Task: estimate the r2SCAN+D3(BJ)-ATM result for Ba3SnTi2O9 (P4/mmm).
Answer: computed lowest direct band-gap energy E_dir 2.379 eV

Q: What does GGA-PBE give for Na3Bi2PS6 (P-3m1, No. 164)?
A: The formation energy is -0.6 eV per atom.

Q: What does PW91 give for Ni2CuSn (Fm-3m)?
A: The electronic DOS in a window of about ±0.2 eV centered on the Fermi energy is 0.524 states/eV per atom and the avg. Fermi velocity vF is 6.411 10⁵ m/s.

Task: estimate the GGA-PBEsol result for Y (Im-3m, No. 229) (at p = 6 GPa).
Answer: volumetric mass density 5.339 g/cm³, average nearest-neighbor distance ⟨dNN⟩ 3.300 angstrom and d_min(Y–any atom) 3.300 angstrom
Experimentally, Y (hcp, P63/mmc) at ambient pressure has a density of 4.472 g/cm³.

Task: estimate the DFT-LDA result for ZrTa2C3 (C2/c, No. 15).
Answer: formation energy -0.8 eV per atom

Q: What does GGA-PBE give for Y3VB7 (Cmcm, No. 63)?
A: The formation energy is -0.6 eV per atom.

Task: estimate the DFT-LDA result for Pt4AgCuIn2 (P4/mmm, No. 123) (-4.5% [110] uniaxial strain).
Answer: V/N 15 Å³/atom

Q: What does HSE06@PBE give for MgZnO2 (Pmn21) (-1% uniaxial strain along [010])?
A: The computed E_gap is 3.5 eV.
When Mg0.5Zn0.5O (alloy) is measured, the band gap is 4.5 eV (film).

Task: estimate the PW91 result for Zn4SSe2Te (P3m1, No. 156) (under biaxial strain of +2.4% in the (0001) plane, other dimensions fixed).
Answer: computed E_gap 0.3 eV

Q: What does GGA-PBE give for 2H-SiC ((10-10) in-plane biaxial strain of -1.2%)?
A: The harmonic average of the effective mass of holes over crystal directions is 0.765 m0.
Measurements on unstrained SiC (phase not stated) find a hole mass of 1 m_e (mean value).

Task: estimate the HSE result for a nanosheet of WMoO6.
Answer: computed lowest direct band-gap energy E_dir 3.488 eV

Task: estimate the GGA-PBEsol result for Si5GeN8 (Pm, No. 6).
Answer: minimum distance from N to its nearest neighbors 1.720 angstrom and distance from N to its farthest first-shell neighbor 1.834 angstrom

Task: estimate the PBE0 result for ScBiMn2O6 (R3) (+3.6% uniaxial strain along [0001]).
Answer: magnetization M 0.8 μB per atom

Q: What does PBE+D3(BJ) give for hexagonal La2O3 (P-3m1, No. 164) ((0001) in-plane biaxial strain of -1.5%)?
A: The lowest zone-center optical phonon frequency (negative if imaginary) is 104.5 cm-1.

Task: estimate the GGA-PBEsol result for Rb2KTaO8 (I-42m, No. 121) (remark: doubtful).
Answer: harmonic average of the effective mass of holes over crystal directions 3.882 m0

Task: estimate the DFT-LDA result for Pb6S5Se (P-3m1).
Answer: single-crystal elastic constant C44 56.18 GPa, Voigt-Reuss-Hill Poisson ratio ν_VRH 0.262, polycrystalline longitudinal sound velocity 3.683 km/s, transverse elastic wave velocity in the polycrystal 2.092 km/s and Debye temperature ΘD from the average sound velocity 237.2 K

Task: estimate the GGA-PBEsol result for NaCuH2O2 (C2, No. 5) (remark: doubtful).
Answer: lattice parameter b 5.783 angstrom

Task: estimate the HSE06@PBE result for TaO2H (P4/mmm, No. 123) (in the unit cell of TaO2F).
Answer: computed E_gap 2.9 eV

Task: estimate the r²SCAN result for B2 MgPd.
Answer: electronic DOS in a window of about ±0.2 eV centered on the Fermi energy 0.413 states/eV per atom, Drude plasma energy ħω_p averaged over directions 7.719 eV and direction-averaged ρλ 8.161 10⁻¹⁶ Ω m²

Task: estimate the MS2 result for LiCoPO4 (I-4, No. 82).
Answer: magnetization M 0.4 μB per atom
Experiment gives LiCoPO4 (olivine, orthorhombic, Pnma) a saturation moment per atom of 0.5143 μB (along b, pulsed-field magnetization).

Q: What does optB88-vdW give for MgCd2ZnS4 (Cm) (on the lattice of MgCd2ZnSe4)?
A: The average electron effective mass is 0.14 m0.

Task: estimate the MACE-MPA-0 (machine-learned potential) result for AgCu7O4 (R-3m) (remark: doubtful: it relaxed to a cell whose proportions differ from the given one's by over 8%).
Answer: single-crystal elastic constant C44 7.27 GPa, Voigt-Reuss-Hill Poisson ratio ν_VRH 0.459, polycrystalline longitudinal sound velocity 4.141 km/s, transverse elastic wave velocity in the polycrystal 1.142 km/s and Debye temperature ΘD from the average sound velocity 161.7 K

Task: estimate the GGA-PBEsol result for Al2ScN3 (P3m1, No. 156) (under uniaxial strain of +4.5% in the [1-100] direction, other dimensions fixed) (remark: without LO-TO splitting).
Answer: highest-frequency Γ mode without LO–TO splitting 767 cm-1

Task: estimate the GGA-PBE result for TiWO5 (Cc, No. 9) (under biaxial strain of +2.4% in the (100) plane, other dimensions fixed) (remark: doubtful).
Answer: average electron effective mass 1.38 m0